{"formula": "epsilon-TiH2", "sg": "I4/mmm", "case": "at 6 GPa", "xc": "r²SCAN+rVV10", "N(E) within ~0.2 eV of EF [states/eV per atom]": 0.286}
{"formula": "Ga3AlAs4", "sg": "P-4m2", "xc": "GLLB-SC", "theoretical lowest direct bandgap [eV]": 1.468, "measured": "Ga0.75Al0.25As (alloy, F-43m): band gap = 1.81 eV (film, 300 K, direct, reflectivity)"}
{"formula": "B1 YAs", "case": "-4.5% biaxial strain in the (001) plane, other dimensions held", "xc": "DFT (r2SCAN)", "phonon-limited basal-plane resistivity at 300 K [micro-ohm cm]": 18.58, "c-axis electron-phonon resistivity at 300 K [micro-ohm cm]": 24.86, "λ": 0.096, "electronic MFP λe (T = 300 K) [nm]": 35.16}
{"formula": "ScInN2", "sg": "R-3m", "xc": "DFT-PBEsol", "c13 [GPa]": 100.7, "c33 [GPa]": 374.2, "c44 [GPa]": 103.9, "ν_VRH": 0.244, "longitudinal acoustic velocity (polycrystalline average) [km s⁻¹]": 7.381, "polycrystalline transverse sound velocity [km s⁻¹]": 4.295}
{"formula": "tetragonal PtS", "case": "-1.5% uniaxial strain along [001]", "xc": "DFT-PBEsol", "theoretical lowest direct bandgap [eV]": 0.618, "measured": "unstrained PtS (P42/mmc): band gap = 0.64 eV (thermal gap)"}
{"formula": "B1 RbF", "case": "at 3 GPa", "xc": "DFT-PBEsol", "K0 [GPa]": 44, "measured": "RbF (NaCl type, Fm-3m) at ambient pressure: bulk modulus = 27.3 GPa"}
{"formula": "SnPbTe2", "sg": "P4/mmm", "xc": "DFT-PBEsol", "GH [GPa]": 29.07, "Hill-averaged Young's modulus [GPa]": 72.23, "highest zone-center phonon frequency of the computed cell [cm⁻¹]": 91.57, "energy relative to the composition-weighted average of PbTe and SnTe in their Fm-3m forms [meV/atom]": 6.880, "ν_VRH": 0.242, "longitudinal acoustic velocity (polycrystalline average) [km s⁻¹]": 3.379}
{"formula": "CdMgTe2", "sg": "P3m1", "xc": "DFT-PBEsol", "K0 [GPa]": 39}
{"formula": "MoW2", "sg": "I4/mmm", "case": "on the lattice of NbW2", "xc": "PET-OMAD-S (machine-learned potential)", "K0 [GPa]": 242}
{"formula": "A15 Nb3Os", "xc": "DFT-PBE", "heat of formation [eV/atom]": -0.27}
{"formula": "ceria (CeO2)", "sg": "Fm-3m", "case": "-0.75% biaxial strain in the (001) plane", "xc": "WC", "remark": "doubtful", "directionally averaged hole effective mass (harmonic mean) [m₀]": 1.371}
{"formula": "Pt2GeSi", "sg": "P4/mmm", "case": "on the lattice of Ru2GeSi", "xc": "DFT (r2SCAN)", "N(E) within ~0.2 eV of EF [states/eV per atom]": 0.256, "average Fermi velocity [10⁵ m/s]": 10.71, "Drude ħω_p (rms average over x, y and z) [eV]": 7.849, "ab-plane unscreened plasma frequency [eV]": 8.118, "intraband plasma energy for polarisation parallel to the c axis [eV]": 7.282, "(ρλ)_avg over directions [10⁻¹⁶ Ω m²]": 8.803}
{"formula": "chalcopyrite CuGaTe2", "xc": "DFT-PBEsol", "K0 [GPa]": 56, "measured": "bulk modulus = 51.5 GPa (from speeds of sound)"}
{"formula": "Na2Te", "sg": "Fm-3m", "case": "-1.6% uniaxial strain along [110]", "xc": "rev-vdW-DF2", "energy difference ΔE with respect to the unstrained lattice [meV/atom]": 0.997, "stress along the uniaxial loading direction (positive for tension) [GPa]": -0.488}
{"formula": "HfTiC2", "sg": "P4/mmm", "xc": "DFT (r2SCAN)", "N(E) within ~0.4 eV of EF [states/eV per atom]": 0.137}
{"formula": "wurtzite CdSe", "sg": "P63mc", "case": "at 0.5 GPa", "xc": "PET-MAD-S 1.6+D3(BJ) (machine-learned potential)", "volume per atom [Å^3/atom]": 28.1, "measured": "CdSe (P63mc) at ambient pressure: volume = 28.05 Å³/atom (diffraction)"}
{"formula": "Hf2ZrC3", "sg": "P-3m1", "xc": "DFT (LDA)", "N(E) within ~0.2 eV of EF [states/eV per atom]": 0.145}
{"formula": "antifluorite Li2Se", "case": "+1% biaxial strain in the (111) plane", "xc": "PBE0", "theoretical lowest direct bandgap [eV]": 5.026}
{"formula": "perovskite-type LuRh3B", "case": "on the lattice of ScRh3B", "xc": "DFT (LDA)", "theoretical energy band gap [eV]": 0.00}
{"formula": "TiTaW2", "sg": "P4mm", "xc": "DFT (r2SCAN)", "heat of formation [eV/atom]": 0.00}
{"formula": "Be2C", "sg": "Fm-3m", "case": "at 15 GPa", "xc": "RPBE", "volume per atom [Å^3/atom]": 6.5, "measured": "Be2C (Fm-3m) at ambient pressure: volume = 6.77 Å³/atom (diffraction)"}
{"formula": "CuBr", "sg": "P6_3mc", "case": "on the lattice of CuCl", "xc": "PBE+D3(BJ)", "directionally averaged hole effective mass (harmonic mean) [m₀]": 0.448, "measured": "unstrained CuBr (F-43m): hole mass = 1.4 m_e"}
{"formula": "W", "sg": "Im-3m", "case": "-2% biaxial strain in the (111) plane", "xc": "MACE-MPA-0 (machine-learned potential)", "volume per atom [Å^3/atom]": 15.7, "measured": "unstrained W (Im-3m): volume = 15.85 Å³/atom (298 K, diffraction)"}
{"formula": "Ta3HfC4", "sg": "P4/mmm", "xc": "DFT-PBEsol", "remark": "without LO-TO splitting", "highest-frequency Γ mode without LO–TO splitting [cm⁻¹]": 645}
{"formula": "fcc Ir", "case": "+3.6% shear strain between [001] and [110]", "xc": "SevenNet-l3i5 (machine-learned potential)", "energy difference ΔE with respect to the unstrained lattice [meV/atom]": 9.563, "shear stress component [GPa]": 5.849}
{"formula": "NaMoO2", "sg": "R-3m", "xc": "DFT-PBEsol", "c13 [GPa]": 87.34, "c33 [GPa]": 295.7, "c44 [GPa]": 93.49, "ν_VRH": 0.254, "longitudinal acoustic velocity (polycrystalline average) [km s⁻¹]": 7.011, "polycrystalline transverse sound velocity [km s⁻¹]": 4.025}
{"formula": "Pt", "sg": "Fm-3m", "case": "+2.4% shear strain between [110] and [001]", "xc": "MEAM (force field)", "energy difference ΔE with respect to the unstrained lattice [meV/atom]": 2.098, "shear stress component [GPa]": 1.865}
{"formula": "HgBeS2", "sg": "R3m", "xc": "DFT (LDA)", "lowest zone-centre optic mode frequency (negative when imaginary) [cm⁻¹]": 54.98}
{"formula": "hcp Re", "sg": "P6_3/mmc", "case": "+2.4% biaxial strain in the (0001) plane", "xc": "EAM (force field)", "remark": "without LO-TO splitting", "highest-frequency Γ mode without LO–TO splitting [cm⁻¹]": 249}
{"formula": "GaBNAs", "sg": "P-6m2", "case": "+1% biaxial strain in the (0001) plane, other dimensions held", "xc": "PBE+D3(BJ)", "mean nearest-neighbor separation [Å]": 1.921, "d_min(N–first shell) [Å]": 1.921, "distance from nitrogen to the furthest atom in its first coordination sphere [Å]": 1.921}
{"formula": "MgZnSSe", "sg": "P3m1", "case": "at 6 GPa", "xc": "GW (G₀W₀@PBE)", "theoretical energy band gap [eV]": 3.39}
{"formula": "Zn2STe", "sg": "R3m", "case": "+2.25% biaxial strain in the (0001) plane", "xc": "MACE-MPA-0+D3(BJ) (machine-learned potential)", "energy difference ΔE with respect to the unstrained lattice [meV/atom]": 7.977, "direction-averaged in-plane stress σip (positive for tension) [GPa]": 2.344}